We ran HSE12s on monoclinic C₁₀Mn₂O₁₀ in C2/c, #15 (cell parameters taken from C₁₀O₁₀Tc₂) and found that its computed smallest valence-to-conduction band gap at the same k-point is 3.761 eV.
We ran HSE12 on monoclinic MoS₈Ti₂Zr in P2/m, #10 ([100] axis strained uniaxially by -1.5%) and found that its largest on-site spin moment is 1.531 μ_B.
We ran r²SCAN+SOC on triclinic Ag₂Br₂HgI₂ in P1, #1 and found that its ΔEf is -0.5 eV atom⁻¹.
We ran HSEsol on tetragonal MgSi₂ in P4₂/mnm, #136 and found that its computed E_gap is 0.0 eV.
When tetragonal Fe₂RuTa in P4/mmm, #123 is calculated with MS1, the volume per atom is 13 Å3/atom.
We ran HSE on monoclinic AuO₂Sr in C2/m, #12 and found that its computed smallest valence-to-conduction band gap at the same k-point is 3.096 eV.
We ran HSEsol on monoclinic Ni₅V in C2/m, #12 and found that its computed E_gap is 0.0 eV.
We ran HSE on tetragonal GaPd₅Zr in P4/mmm, #123 ([001] axis strained uniaxially by -2%) (remark: doubtful) and found that its elastic strain energy is 3.018 meV atom⁻¹.
When monoclinic Bi₂Cd₂O₇ in C2/m, #12 is calculated with GGA-PBEsol, the optical reflectivity at a wavelength of 589 nm is 21.57 %, the refractive index at 589 nm is 2.092, the imaginary refractive index (589 nm) is 1.053, the refractive index at 193 nm is 1.877 and the imaginary refractive index (193 nm) is 0.853.
When K2NaLaF6 in P4/mcc is calculated with PET-MAD-S 1.6 (machine-learned potential), the volume per atom is 18 Å3/atom.
When rhombohedral Co₄MgTi₃ in R3̄m, #166 is calculated with LDA (VWN), the net magnetic moment μ is 0.1 μB per atom.
We ran GGA-PBEsol on zeta′-Au₅Sn and found that its near-Fermi-level density of states (DOS, window half-width ≈ 0.2 eV) is 0.272 states/eV per atom.
We ran DFT-LDA on hexagonal NiY₈ in P6̄2m, #189 and found that its near-Fermi-level density of states (DOS, window half-width ≈ 0.2 eV) is 1.279 states/eV per atom.
When VWZr2C4 in R-3m is calculated with MACE-MPA-0 (machine-learned potential), the bulk modulus K is 309 GPa.
We ran r²SCAN on monoclinic ordered Ga₂S₀.₅Te₂.₅ in C2/m, #12 (remark: doubtful: this method may have relaxed the cell to another structure than the given one) and found that its volume per atom is 27 Å3/atom.
When AgBC4N4 in P-43m is calculated with vdW-DF-cx (remark: doubtful), the harmonic average of the effective mass of holes over crystal directions is 3.760 mₑ.
When tetragonal Au₄CoRu₄ in I4/mmm, #139 ((100) plane strained biaxially by -2.4%) is calculated with r²SCAN, the net magnetic moment μ is 0.5 μB per atom.
When FeNb2O6 in P42/mnm is calculated with r²SCAN+rVV10 (remark: doubtful: the gap is so narrow that the bands may be inverted), the electron effective mass is 1.35 mₑ.
When orthorhombic GeSe ((001) plane strained biaxially by -1.5%) is calculated with PBEsol0, the computed smallest valence-to-conduction band gap at the same k-point is 2.051 eV. When unstrained GeSe (Pnma) is measured, the smallest direct gap is 1.15 eV (single crystal, room-temperature absorption).
When tetragonal Mn₂Sn₂Yb in I4/mmm, #139 is calculated with GGA-PBEsol (remark: not the ground state), the ΔEf is -0.1 eV atom⁻¹.
We ran r²SCAN on HfMo6P4 in P-6m2 (at 6 GPa) and found that its computed E_gap is 0.0 eV.
We ran PET-OMat-S (machine-learned potential) on tetragonal PdTaV in P4mm, #99 (at 4.5 gigapascals) and found that its volume per atom is 15 Å3/atom.
We ran DFT-LDA on orthorhombic BFeNi₂ in Pnma, #62 ((001) plane strained biaxially by +0.5%) and found that its net magnetic moment μ is 0.7 μB per atom.
When chalcopyrite-type CuN₂P ((001) plane strained biaxially by +2.4%) is calculated with GGA-PBEsol, the computed smallest valence-to-conduction band gap at the same k-point is 1.943 eV.